Calculated properties

Fe2BaS4 (space group I4/m) | DFT-LDA | density of states N(E) averaged over approximately E_F ± 0.2 eV: 0.608 states/eV per atom
SrRuO3 (space group Cmcm), N substituting for O (5-fold site), 8.33% N | GGA-PBE | density of states N(E) averaged over approximately E_F ± 0.4 eV: 0.581 states/eV per atom
(0001) yttrium oxide surface (space group R-3c), d_slab = 5.1 Å | DFT-LDA | theoretical lowest direct bandgap: 2.982 eV; vs experiment: bulk Y2O3 (Ia-3): band gap = 5.6 eV (approximate value)
(11-20) InScO3 surface (space group R-3), d_slab = 10.7 Å | HSE | VBM depth below vacuum: 7.50 eV
indium antimonide, (100) film, roughly 12 Å in thickness, outermost Sb sites occupied by As | rev-vdW-DF2 | work function Φ: 4.85 eV
ZnCdMgO3 (space group C2/m) | GGA-PBEsol | conduction-band effective mass: 0.20 m_0
VZr2N3 (space group P-3m1) | PET-OMAD-S (machine-learned potential) | ΔE_f: -1.64 eV/atom
(11-20) SnGeSi surface (space group P3m1), H-terminated 4.2 Å slab | GGA-PBEsol | theoretical E_g: 1.81 eV
low quartz (silica), (0001)-oriented surface, d_slab = 7.4 Å | GGA-PBE | surface formation energy: 2.17 J m-2; vs experiment: SiO2 (quartz, P3121): mean surface energy = 0.78 J/m² (powder)
(001) silicon surface (space group C2/m), H-terminated 17.4 Å slab | HSE | VBM depth below vacuum: 5.21 eV
Mg3PAs (space group Pm), Ag-on-Mg substitution (Ag_Mg) (site 1 of 3), substitution level 1/18 | PET-OMAD-S+D3(BJ) (machine-learned potential) | substitution energy E_sub: 1.47 eV
fcc cobalt | GGA-PBEsol | density of states N(E) averaged over approximately E_F ± 0.2 eV: 1.139 states/eV per atom | Fermi-surface average of v_F: 3.766 10⁵ m/s | electron spin polarization in an energy window around E_F: -74.10 % | maximum atom-resolved spin moment: 1.631 μ_B; vs experiment: Co (cubic close-packed (fcc), nanocrystalline, Fm-3m): ordered moment = 1.8 μB (film, 21.6 nm, for Co, 300 K, SQUID magnetometry)
Al2CuTi (space group Imm2) | PET-OMat-S (machine-learned potential) | Hill shear modulus: 49.92 GPa | Hill-averaged Young's modulus: 128.8 GPa | Voigt-Reuss-Hill Poisson ratio ν_VRH: 0.290 | v_L (polycrystal): 6.105 km/s | polycrystalline transverse sound velocity: 3.317 km/s | Debye temperature derived from elastic moduli: 445.4 K
(010) AlIn2P3 surface (space group Cc), d_slab = 6.1 Å | HSE06@PBE | VBM depth below vacuum: 5.81 eV
(11-20) Sn2Mg2As3 surface (space group R3m), d_slab = 10.1 Å | GGA-PBEsol | work function Φ: 4.16 eV
ordered W0.75Mo0.25SeTe (space group Pm), neutral antisite W on the Te sublattice (W_Te) (site 4 of 4), 24-atom supercell | PBEsol0 | theoretical maximum gap around the Fermi energy: 0.910 eV | theoretical energy gap between occupied and unoccupied states: 0.910 eV
(100) ordered TiSe0.5S0.5 surface (space group Imm2), d_slab = 6.6 Å | GGA-PBEsol | avg. NN distance r_NN: 2.442 Å | height difference between the highest and lowest nuclei in the film: 5.703 Å | minimum atomic pair distance r_min: 2.388 Å
Ga2Al2SnO8 (space group C2/m), P substituting for O (next to 2 Al and 1 Sn), 12.5% P | GGA-PBE | a-axis lattice constant: 11.81 Å | unit-cell parameter b: 3.053 Å | length of lattice vector c: 9.879 Å | average of the 3 shortest interatomic distances from the doping site: 2.622 Å | relative change in volume per atom: 10.46 %
(10-10) wurtzite zinc selenide surface (space group P6_3mc), d_slab = 10.3 Å | HSE06+D3(BJ) | VBM depth below vacuum: 6.25 eV; vs experiment: ZnSe (F-43m): ionisation energy = 6.82 eV (vacuum-cleaved surface)
(010) ordered GeSe0.5Te0.5 surface (space group Cm), d_slab = 6.1 Å | HSE | theoretical lowest direct bandgap: 1.336 eV
ordered AlTe0.5Se0.5 (space group P3m1) | rev-vdW-DF2 | theoretical maximum gap around the Fermi energy: 0.967 eV | theoretical energy gap between occupied and unoccupied states: 0.967 eV
W3GeSi5 (space group Fmm2), neutral Si-site vacancy (V_Si) (next to 1 Ge, 4 Si and 5 W), 27-atom supercell | r²SCAN | mean radial shift ⟨Δr⟩ of the defect's first neighbours (negative if inward): -0.004 Å | maximum host-atom displacement Δr_max: 0.129 Å
Ta2Br5Cl3 (space group Cm), neutral Li interstitial, 30-atom cell | PBE+D3(BJ) | net spin magnetic moment per cell: 0.927 μ_B | maximum atom-resolved spin moment: 0.122 μ_B
rock-salt strontium sulfide | HSE | theoretical E_g: 3.47 eV; vs experiment: band gap = 4.1 eV (298 K)
(10-10) WZ gallium arsenide surface, d_slab = 6.9 Å | r²SCAN | conduction band minimum below the vacuum level: 3.76 eV; vs experiment: GaAs (F-43m): electron affinity = 4.07 eV (p-type)
Al2Ga2NAs3 (space group Cm) | GGA-PBE | volume: 19.7 A^3/atom
(0001) Cu3InO2 surface (space group R-3m), d_slab = 9.7 Å | GGA-PBEsol | work function Φ: 4.62 eV
cobalt orthosilicate (space group I4_1/amd), Al-on-Si substitution (Al_Si), substitution level 1/4 | AM05 | density of states N(E) averaged over approximately E_F ± 0.4 eV: 0.637 states/eV per atom | electron spin polarization in an energy window around E_F: -93.19 % | net spin magnetic moment per cell: 25 μ_B | maximum atom-resolved spin moment: 2.649 μ_B
Ba2LaSbO6 (space group R-3), Zn substituting for La, 1 in 4 | GGA-PBE (remark: doubtful: it includes the strain energy of another functional's geometry) | substitution energy E_sub: 7.49 eV
(11-20) ordered In0.5Al0.5N surface (space group R3m), d_slab = 8.3 Å | r²SCAN | theoretical E_g: 1.13 eV; vs experiment: In0.5Al0.5N (alloy, wurtzite, P63mc): optical gap = 2.56 eV (film, sputtered on sapphire, degenerate n-type 10^20-10^21 cm-3, Burstein-Moss shifted)
(10-11) α-zirconium surface (space group P6_3/mmc), d_slab = 4.9 Å | GGA-PBE (remark: doubtful: the cells may differ in a second way, such as a distortion that only some of them made, so their differences needn't come from the stated change) | avg. NN distance r_NN: 2.878 Å | height difference between the highest and lowest nuclei in the film: 2.171 Å | minimum atomic pair distance r_min: 2.878 Å
PdSn (space group Pnma), (010) surface, 3.9 Å film | GGA-PBEsol | density of states N(E) averaged over approximately E_F ± 0.4 eV: 0.485 states/eV per atom